Simulation summary

formula  space group  case  measured  functional  remark  volume per atom [Å³/atom]
ordered ScP0.25As0.75  Cmmm  -3% axial strain in the [010] direction  -  HSE06  -  19.6
Sn4PbSe5  I4/m  -  -  LDA  -  26.0
CdAlInSeTe3  P1  -  -  LDA  -  30.4
Te2P2Se  C2/m  -  -  PET-OMAD-S+D3(BJ) (machine-learned potential)  -  22.0
ordered In0.6Al0.4P0.4Sb0.6  R3m  -3% (0001) biaxial strain  -  GAM  -  29.0
ordered Cs0.5Rb1.5S  P-4m2  -  -  SevenNet-l3i5+D3(BJ) (machine-learned potential)  -  40.2
ordered CaIn2Si1.5Ge0.5  Cm  -  -  GGA-PBEsol  -  23.8
SrCaNI  R-3m  -  -  AM05  -  24.4
Fe2Co3Pd  P4mm  -  -  r²SCAN+rVV10  -  11.9
ordered Co2Si0.5Ge0.5  P4/mmm  -  -  HISS  doubtful: the cells may be in different spin or electronic states, so their differences needn't come from the stated change  15.1
Hf2NbC3  P-3m1  -0.8% axial strain in the [0001] direction  -  MACE-MPA-0 (machine-learned potential)  -  12.1
LaAg2Al2  I4/mmm  under 3 GPa  -  GGA-PBEsol  -  20.2
InB3N4  P-43m  +2% biaxial strain in the (111) plane  -  SCAN  -  8.3
SrPdRhGe2  I-4m2  -  -  HSE06  -  19.4
Sr2MnMgO2Se2  Cm  -  -  HSE06  -  21.7
ordered Cd0.5Hg0.5S0.25Se0.5Te0.25  C2  -  -  PET-OMat-S (machine-learned potential)  -  30.8
Sr2PtPd3  R-3m  -1.6% biaxial strain in the (10-10) plane  -  GGA-PBEsol  -  19.2
Sn2Sc2Te5  P-3m1  -  -  LDA  -  29.5
CaAl2C2  P-3m1  -  -  GGA-PBEsol  -  12.9
BeZn3Te4  P-4m2  +1.2% biaxial strain in the (100) plane  -  SevenNet-l3i5 (machine-learned potential)  -  28.4
YNiSb  F-43m  -  volume 20.96 Å³/atom (diffraction)  GGA-PBEsol  -  20.5
HfPdCuGe2  I-4m2  -  -  SevenNet-l3i5 (machine-learned potential)  -  16.4
Cu6SnWSe7S  R3m  -  -  GGA-PBEsol  -  21.4
CrSi2  P6_422  -  volume 12.02 Å³/atom (diffraction)  GGA-PBEsol  -  11.6
MnGa4  Im-3m  under 8 GPa  -  r²SCAN  -  16.0
ordered Si0.5Sn0.5  P6_3mc  -  -  GGA-PBEsol  -  26.9
Ge4S5O3  P1  -  -  GGA-PBEsol  -  20.4
AgNa2YCl6  R3  -  -  PET-OMAD-S (machine-learned potential)  -  25.0
TiSn2Se6  C2/m  -  -  rVV10  -  25.7
AuCuGaAl  Cmme  -  -  GGA-PBEsol  -  15.5
CdSe  Fm-3m  -  CdSe (P63mc): volume 28.05 Å³/atom (diffraction)  HSE03  -  23.1
YAgAl  P-62m  -  -  GGA-PBEsol  -  20.7